zinc telluride was studied in MS2, where its V/N equals 27.9 Å^3/atom. When it is measured, the volume is 28.22 Å³/atom (diffraction).